Calculations on Ti₃O₅(OH)₂ (C2/m) (cell and ions relaxed in r2SCAN+rVV10) with r²SCAN+DMFT at 600 K, paramagnetic yield a calculated band gap of 4.80 eV. Measurements on Ti3O5(OH)2 (layered trititanate, C2/m) find a band gap of 3.65 eV (nanostructure, UV-vis diffuse reflectance).
Calculations on NaGe₃P₃ (Pmc2₁) with MS2 yield a lattice constant a of 3.604 Å, a lattice constant b of 8.419 Å and a lattice constant c of 10.368 Å. In experiments on it, a = 3.628, b = 8.407, c = 10.332 Å (93 K, diffraction, on the paper's own axes).
With LAK, we obtain for hcp Ru (P63/mmc) a lattice constant a of 2.739 Å and a lattice constant c of 4.312 Å. In the lab, it shows a = 2.704, c = 4.279 Å (293 K, graphical extrapolation from 303 K, X-ray diffraction).
Calculations on iron pyrite (FeS₂) with PBE+D3 yield a longitudinal speed of sound of 8.41 km/s, a transverse speed of sound of 5.33 km/s and a Debye temperature of 743 K. In experiments on it, the longitudinal speed of sound is 8000 m/s (pyrite, average velocity for the mineral), the transverse speed of sound is 5.18 km/s (pyrite) and the Debye temperature is 630 K (calorimetric, Debye fit near T/theta = 0.3).
With PBEsol-1/2, we obtain for SrSn₂Se₄ (Fdd2) (cell and ions relaxed in r2SCAN+rVV10) (remark: it relaxed far from the starting structure) a calculated band gap of 1.70 eV.
Calculations on NdIr2 (Fd-3m) with r²SCAN yield a volume of 18.6 Å³/atom. When it is measured, the volume is 18.33 Å³/atom (diffraction).
Calculations on A15 V₃Ir with LDA yield a volume of 12.9 Å³/atom. As measured, it has a volume of 13.70 Å³/atom (diffraction).
With DD-r²SCANH with spin-orbit coupling, we obtain for half-Heusler ZrNiSn (F-43m) (on the r2SCAN structure) a calculated least direct gap of 1.22 eV. In the lab, it shows a smallest direct gap of 1.0 eV (half-Heusler, single crystal, optical reflectivity with Kramers-Kronig analysis).
Calculations on bismite (Bi₂O₃) with r²SCANh yield a lattice constant a of 5.843 Å, a lattice constant b of 8.248 Å, a lattice constant c of 7.518 Å and a cell angle β of 113.07 degrees. In the lab, it shows a = 5.849, b = 8.164, c = 7.504 Å (alpha, monoclinic, 300 K, synchrotron powder XRD, on the paper's own axes).
Calculations on CdSiP2 (I-42d) with GGA-PBEsol (remark: without LO-TO splitting) yield a top optical phonon of 476 cm-1.
Calculations on rock-salt PbSe with BLYP yield an elastic constant C33 of 93.9 GPa, an elastic constant C44 of 17.8 GPa and an elastic constant C66 of 17.8 GPa. In experiments on PbSe (Fm-3m), the C44 is 15.9 GPa (rock salt, 298 K).
Calculations on ZrSeS (P3m1) with rev-vdW-DF2 yield a volume of 23.8 Å³/atom.
With r²SCANh, we obtain for Ba₆Al₄(B₆O₁₃)(B₆O₁₄)(BO₃)₂ (P1̄) a calculated least direct gap of 6.02 eV.
With GGA-PBE, we obtain for LaAu (Pnma) an energy of formation of -0.83 eV/atom.
With BEEF-vdW, we obtain for rock-salt RbCl a bulk modulus of 14 GPa. In the lab, RbCl (Fm-3m) shows a bulk modulus of 16.21 GPa (NaCl structure, 298 K, from single-crystal elastic constants).
With r²SCAN, we obtain for 3C-SiC (F-43m) a volume of 10.3 Å³/atom. When it is measured, the volume is 10.35 Å³/atom (diffraction).